Computed values

Q: What does rigid-ion Morse (force field) give for BaZn₂O₃ [Immm] (remark: doubtful: it relaxed to a cell whose proportions differ from the given one's by over 8%)?
A: The lowest zone-centre optic mode frequency (negative when imaginary) is 101.4 cm-1.

Q: What does DFT-PBEsol give for Ba₂SrCdS₄ [P2/m]?
A: The me* is 0.23 mₑ.

Q: What does SCAN+rVV10 give for La₅YAl₂C₂ [I4/mmm] (remark: doubtful: it includes the strain energy of another functional's geometry)?
A: The formation enthalpy is -0.32 eV atom⁻¹.

Task: estimate the DFT-r2SCAN result for CsRbAl₂S₄ [C2] (-2% axial strain in the [010] direction).
Answer: static dielectric constant ε0 7.5

Task: estimate the rev-vdW-DF2 result for TaTiCN [R3m].
Answer: average volume per atom 10.3 Å3/atom

Q: What does DFT-r2SCAN give for tetragonal lanthanum orthoniobate (remark: without LO-TO splitting)?
A: The maximum zone-center phonon frequency (no LO-TO splitting) is 807 cm-1.
Experimentally, LaNbO4 (C2/c) has a highest zone-centre phonon of 803 cm⁻¹ (at room temperature, by Raman spectroscopy, on a polycrystal).

Q: What does LAK give for Sn₂MoSiO₆ [R3]?
A: The net spin moment is 0.20 μB/atom.

Task: estimate the DFT-HSE06 result for LaRuRh [Imma].
Answer: average DOS within approximately ±0.2 eV of the Fermi level 0.492 states/eV per atom

Task: estimate the DFT-PBEsol result for Ir₂RhCu [I4̄m2].
Answer: elastic stiffness coefficient c13 238.4 GPa, elastic stiffness coefficient c33 460.3 GPa, elastic stiffness coefficient c44 179.3 GPa, ħω_p (directional average) 5.962 eV, free-carrier plasma energy in the ab plane 6.813 eV and ωp ∥ c 3.713 eV

Q: What does DFT-PBEsol give for Hf₂SnGeO₈ [Cmm2]?
A: The me* is 0.41 mₑ.

Q: What does PET-OMAD-S (machine-learned potential) give for Cu₂InBTe₂Se₂ [P1]?
A: The lowest zone-centre optic mode frequency (negative when imaginary) is 51.78 cm-1.

Task: estimate the DFT-PBEsol result for BaEuRu₂Ir₂Ge₄ [C222].
Answer: average volume per atom 18.9 Å3/atom